Compound & Symmetry & System & Method & Remark & Calculated E_g (direct) [eV] & measured \\
\hline
AsIn₃P₂ & P3m1 & - & revTPSS & - & 0.276 & - \\
anatase HfO₂ & - & - & HSE06@PBE & - & 6.624 & HfO2 (phase not stated): smallest direct gap 5.9 eV \\
AlGa₃N₄ & Pmc2₁ & +3% uniaxial strain along [100] & HSE06@PBE & - & 3.341 & AlGa3N4 (alloy, P63mc): band gap 3.95 eV (film, 106 nm, 300 K, spectroscopic ellipsometry) \\
In₅P₂Sb₃ & Imm2 & -1% uniaxial strain along [010] & DFT (r2SCAN) & doubtful: the gap is so narrow that the bands may be crossed or inverted & 0.089 & - \\
MgCdZnO3 & P3m1 & -1% biaxial strain in the (0001) plane & HSE06@PBE & - & 2.741 & - \\
GaBNP & P-6m2 & +1% biaxial strain in the (0001) plane & HSE06@PBE & - & 1.380 & - \\
Zn3S2Se & P3m1 & - & DFT (PBE) & - & 1.621 & - \\
tausonite (O₃SrTi) & - & -1.6% uniaxial strain along [111] & rSCAN & - & 2.545 & unstrained O3SrTi (cubic perovskite, Pm-3m): smallest direct gap 3.75 eV (Γ-Γ) \\
tetragonal AgInS₂ & - & - & hybrid DFT (HSE06) & - & 0.968 & band gap 1.9 eV (chalcopyrite, 298 K, low-temperature form) \\
CdHgTe₃Zn & Imm2 & - & HSE06@PBE & - & 1.067 & - \\
I₄PbZn & P3m1 & -2.4% biaxial strain in the (0001) plane & HSE06@PBE & - & 2.979 & - \\
inverse spinel Ga₂MgO₄ & Imma & -0.8% uniaxial strain along [010] & DFT (r2SCAN) & - & 3.481 & - \\
BiGa₂SbTe₆ & - & two-dimensional crystal, +3% biaxial strain in its plane & DFT (LDA) & - & 0.551 & - \\
O₆Pb₂SnTi & R3m & - & DFT (PBE) & - & 2.573 & - \\
HfO₆Pb₂Ti & I4/m & +1.6% biaxial strain in the (001) plane, other dimensions held & hybrid DFT (HSE06) & - & 3.685 & - \\
SrPbTi2O6 & I4mm & - & DFT (r2SCAN) & - & 2.454 & - \\
AlN & Fm-3m & -1% biaxial strain in the (001) plane & HSE06@PBE & - & 6.909 & AlN (F-43m): smallest direct gap 5.93 eV (film, spectroscopic ellipsometry) \\
rock-salt RbBr & Fm-3m & +2% biaxial strain in the (001) plane & DFT (PBEsol) & - & 4.124 & unstrained RbBr (Fm-3m): band gap 7.7 eV (single crystal) \\
rutile TiO2 & P42/mnm & - & GW (G0W0 from PBE) & - & 3.198 & smallest direct gap 3.2 eV (rutile) \\
2H-AlP & - & at 0.5 GPa & DFT (LDA) & - & 2.303 & AlP (F-43m) at ambient pressure: smallest direct gap 3.62 eV (experimental value from Madelung's handbook) \\
CIn₂S & P3m1 & - & PBE0 & - & 1.103 & - \\
LiNaNb₂O₆ & R3 & +3.6% biaxial strain in the (0001) plane, other dimensions held & rev-vdW-DF2 & - & 3.066 & - \\
GaO₃Sc & R3c & at 10 GPa & PBE0 & - & 6.665 & - \\
In₂Se₄Zn & I4̄ & - & AM05+U & - & 1.071 & smallest direct gap 1.82 eV (thiogallate, 300 K, optical) \\
GaN₂Sc & R3̄m & +1% biaxial strain in the (0001) plane & hybrid DFT (HSE06) & - & 4.138 & - \\
AsGa₄P₃ & Pmm2 & - & revTPSS & - & 1.390 & - \\
Al₃As₃GaP & Cm & +1.6% uniaxial strain along [010], other dimensions held & PBE0@PBE & - & 2.647 & - \\
AlCu₂GaO₄ & P3̄m1 & - & DFT (PBE) & - & 1.936 & - \\
Janus SnSSe & P3m1 & - & HSE06@PBE & - & 1.976 & - \\
AlGaN₂ & P3m1 & at 3 GPa & hybrid DFT (HSE06) & - & 4.015 & - \\
HfO₄Sn & Pmma & - & PBEsol0 & - & 5.514 & - \\
SnGe2O6 & C222 & - & DFT (PBE) & - & 2.612 & - \\